First-principles data

r2SCAN meta-GGA gives NaPtIO6 (P-31c) a V/N of 13 A^3/atom.
r2SCAN meta-GGA gives tetragonal V4Cr3Rh (P4/mmm, no. 123) a V/N of 13 A^3/atom.
r2SCAN meta-GGA gives monoclinic Rb3BiCd2O6 (C2/m, no. 12) a V/N of 16 A^3/atom.
r2SCAN meta-GGA gives PtZnIn (P-62m) a V/N of 18 A^3/atom.
r2SCAN meta-GGA predicts that monoclinic Ti2SnS4 (C2/m, no. 12) has a V/N of 21 A^3/atom.
r2SCAN meta-GGA predicts that orthorhombic TaRh3Zn2 (Cmmm, no. 65) has a V/N of 14 A^3/atom.
r2SCAN+rVV10 gives rhombohedral KNa2PuBr6 (R3, no. 146) a V/N of 33 A^3/atom.
r2SCAN+rVV10 predicts that orthorhombic RbLaMnS3 (Cmcm, no. 63) has a V/N of 28 A^3/atom.
r2SCAN meta-GGA predicts that trigonal BaBiAsO6 (P312, no. 149) has a V/N of 16 A^3/atom.
r2SCAN+U gives trigonal LiAlVF6 (P-31c, no. 163) a V/N of 11 A^3/atom.
r2SCAN meta-GGA gives tetragonal Fe2Si3 (P-4c2, no. 116) a V/N of 12 A^3/atom.
r2SCAN+rVV10 gives tetragonal MgBi2 (I4/mmm, no. 139) a V/N of 29 A^3/atom.
r2SCAN meta-GGA gives tetragonal LiRu2B2 (P4/mbm, no. 127) a V/N of 10 A^3/atom.
r2SCAN meta-GGA gives Heusler TmAu2In (Fm-3m, no. 225) a V/N of 20 A^3/atom. Experimentally, it has a volume of 20.14 Å³/atom (diffraction).
r2SCAN meta-GGA gives orthorhombic Ti3FeIr2Ga2Al (Amm2, no. 38) a V/N of 15 A^3/atom.
r2SCAN meta-GGA gives CaCu9Ag2 (R-3m) a V/N of 14 A^3/atom.
r2SCAN meta-GGA predicts that hexagonal TiVC2 (P6_3/mmc, no. 194) has a V/N of 10 A^3/atom.
r2SCAN meta-GGA predicts that monoclinic LiVF6 (C2/m, no. 12) has a V/N of 13 A^3/atom.
r2SCAN meta-GGA predicts that Zr3MnFe8 (R3m) has a V/N of 14 A^3/atom.
r2SCAN meta-GGA predicts that orthorhombic Mg5HfPd6 (Immm, no. 71) has a V/N of 16 A^3/atom.
r2SCAN meta-GGA gives monoclinic Ba2GdZrO6 (C2/m, no. 12) a V/N of 16 A^3/atom.
r2SCAN+rVV10 predicts that RbNaNpCl5 (C2/c) has a V/N of 32 A^3/atom.
r2SCAN+U+rVV10 gives monoclinic Fr2Mn3Cl8 (C2/m, no. 12) a V/N of 31 A^3/atom.
r2SCAN meta-GGA predicts that trigonal Cs3Ag2ScF9 (P-3m1, no. 164) has a V/N of 18 A^3/atom.
r2SCAN+rVV10 gives Ba2AsS3Br (Pnma) a V/N of 29 A^3/atom.
r2SCAN meta-GGA predicts that tetragonal Ca4Au2N (I4/mmm, no. 139) has a V/N of 24 A^3/atom.
r2SCAN meta-GGA gives orthorhombic ZrAgSn (Pnma, no. 62) a V/N of 21 A^3/atom.
r2SCAN+rVV10 gives monoclinic TaTeSe (P2_1/m, no. 11) a V/N of 25 A^3/atom.
r2SCAN meta-GGA predicts that LaCuIn2 (I4/mmm) has a V/N of 24 A^3/atom.
r2SCAN meta-GGA predicts that Sc3Rh2Ga9 (Immm) has a V/N of 16 A^3/atom.
r2SCAN meta-GGA gives orthorhombic Er6Co2Ga (Immm, no. 71) a V/N of 23 A^3/atom.
r2SCAN+rVV10 gives monoclinic Sr6IrN (C2/m, no. 12) a V/N of 37 A^3/atom.